crystal	symmetry	system	experiment	functional	result
SnSi3	R3m	-	-	AM05	theoretical smallest direct gap 0.339 eV
CoRhNiAl3	P4mm	-	-	r2SCAN	net magnetization 0.1 Bohr magnetons per atom
TaTi₄C₅	I4/mmm	biaxially strained by +0.8% in the (100) plane	-	PET-MAD-S 1.6 (machine-learned potential)	average volume per atom 11 Å3/atom
FeB-type TiSi	-	(001) plane strained biaxially by +2.25%, remaining dimensions unchanged	unstrained TiSi (Pnma): band gap 0 eV (metallic, no gap)	r2SCAN	theoretical energy gap 0.0 eV
ordered Ge₀.₅SiSn₀.₅C	Imm2	biaxially strained by +1.5% in the (010) plane	-	r2SCAN	average volume per atom 15 Å3/atom
Ga-II	I4̄3d	-1.6% [111] uniaxial strain	unstrained Ga (Cmcm): volume 18.63 Å³/atom (220 K, diffraction)	PET-OMat-S (machine-learned potential)	average volume per atom 19 Å3/atom
Lu2ScAlO6	P4/mmm	-	-	PBE	directionally averaged hole effective mass (harmonic mean) 0.684 m₀
BaSrTiPbO6	Pmm2	+2.4% biaxial strain in the (001) plane, other dimensions held	-	PET-OMat-S (machine-learned potential)	strain energy per atom 14.04 meV per atom; direction-averaged in-plane stress σip (positive for tension) 5.901 GPa